Task: estimate the r2SCAN meta-GGA result for Al1 Mg1 Y4 Zn2 (P4/mmm) (periodic 1/1 multilayer).
Answer: ρ_calc 4.635 g cm⁻³, average nearest-neighbor distance 3.109 Å, a 3.583 Å, cell length c 15.00 Å, average distance from Al to its 8 nearest neighbors 3.130 Å and average distance from Mg to its 8 nearest neighbors 3.341 Å

Q: What does rev-vdW-DF2 give for CdTiGa2 (P4/mmm)?
A: The formation energy per atom is -0.23 eV/atom.

Q: What does revTPSS give for orthorhombic RuB2 (remark: doubtful: it includes the strain energy of another functional's geometry)?
A: The formation energy per atom is -0.31 eV/atom.

Q: What does HSE06+D3(BJ) give for a sheet of TaNbCSe2 (remark: doubtful: it includes the strain energy of another functional's geometry)?
A: The formation energy per atom is -0.83 eV/atom.

Task: estimate the rev-vdW-DF2 result for Mn1 Pt1 S2 Se2 (P2/m) (periodic 4/4 multilayer).
Answer: largest local magnetic moment (spin contribution) 2.813 Bohr magnetons

Q: What does HSE06 hybrid DFT give for Cu1 Ni1 O2 (Pmmm) (periodic 1/1 multilayer)?
A: The density of electronic states g(E) within roughly 0.4 eV on either side of the Fermi level is 0.259 states/eV per atom.

Q: What does DFT (PBEsol) give for Au1 Ti2 (I4/mmm)?
A: The density of electronic states g(E) within roughly 0.4 eV on either side of the Fermi level is 0.766 states/eV per atom, the G_Hill is 54.67 GPa, the Young's modulus E in the Hill approximation is 146.2 GPa, the elastic stiffness c11 is 225.0 GPa, the elastic stiffness c12 is 79.65 GPa and the elastic stiffness c13 is 141.0 GPa.

Q: What does DFT (PBEsol) give for ordered K0.5Rb0.5EuO2 (P2/m) (periodic 1/1 multilayer)?
A: The density of electronic states g(E) within roughly 0.4 eV on either side of the Fermi level is 1.084 states/eV per atom, the spin polarization around the Fermi energy is 100 % and the largest local magnetic moment (spin contribution) is 6.065 Bohr magnetons.

Task: estimate the SevenNet-0 (machine-learned potential) result for Cu1 Fe3 Sb4 Te4 (Pm) (remark: not the ground state; doubtful: it relaxed to a cell whose proportions differ from the given one's by over 8%).
Answer: formation energy per atom 0.13 eV/atom

Q: What does HSE06 hybrid DFT give for Au1 Cs2 Cu1 Se1 Te1 (C2/m) (periodic 2/2 multilayer)?
A: The formation energy per atom is -0.83 eV/atom.

Task: estimate the r²SCAN+rVV10 result for ordered Ba0.5Sr0.5At2 (P-3m1) (periodic 2/2 multilayer) (remark: doubtful: it includes the strain energy of another functional's geometry).
Answer: formation energy per atom -1.95 eV/atom

Task: estimate the DFT (PBEsol) result for Pd3 Ta1 (Pmmn).
Answer: formation energy per atom -0.50 eV/atom
Experimentally, Pd3 Ta1 (I4/mmm) has a formation enthalpy of -144.4 kJ/mol (direct synthesis calorimetry at 1473 K).